* GaSe (P-6m2): PBE+D4 (remark: without LO-TO splitting) top zone-centre optical mode 335 cm-1 [experiment: highest zone-centre phonon 308.6 cm⁻¹ (ε, 298 K, A1' mode, Raman)]
* Zr$_2$VNb$_2$N$_5$ (No. 160): PET-OMAD-S (machine-learned potential) (remark: without LO-TO splitting) top zone-centre optical mode 579 cm-1
* MoSSe (P-6m2), -0.75% biaxial strain in the (0001) plane: SevenNet-0+D3(BJ) (machine-learned potential) (remark: without LO-TO splitting) top zone-centre optical mode 431 cm-1 [experiment: MoSSe (P3m1): highest zone-centre phonon 442 cm⁻¹ (film, 1 layer, 10 K, Raman)]
* C, nanosheet: CHGNet 0.3.0 (machine-learned potential) (remark: without LO-TO splitting) top zone-centre optical mode 1229 cm-1
* Pb$_2$SeTe (No. 156): r2SCAN (remark: without LO-TO splitting) top zone-centre optical mode 117 cm-1
* LaYO$_3$ (No. 156): PET-MAD-S 1.6 (machine-learned potential) (remark: without LO-TO splitting) top zone-centre optical mode 483 cm-1
* fluorite-type CoSi$_2$ (No. 225), -2% biaxial strain in the (001) plane: vdW-DF (remark: without LO-TO splitting) top zone-centre optical mode 319 cm-1
* KLaHf$_2$O$_6$ (No. 123): PBEsol (remark: without LO-TO splitting) top zone-centre optical mode 785 cm-1
* TiRu$_2$Al (No. 123), +3% uniaxial strain along [001], other dimensions held: PBE (remark: without LO-TO splitting) top zone-centre optical mode 321 cm-1
* CsRe$_2$P$_2$ (No. 139): PET-OMat-S (machine-learned potential) (remark: without LO-TO splitting) top zone-centre optical mode 361 cm-1
* Al$_3$Zn (No. 221): PBE (remark: without LO-TO splitting) top zone-centre optical mode 290 cm-1
* rutile-type ZrO$_2$ (No. 136), on the lattice of SnO2: PET-MAD-S 1.6 (machine-learned potential) (remark: without LO-TO splitting) top zone-centre optical mode 851 cm-1 [experiment: unstrained ZrO2 (monoclinic, P21/c): highest zone-centre phonon 753 cm⁻¹ (powder, Raman spectroscopy)]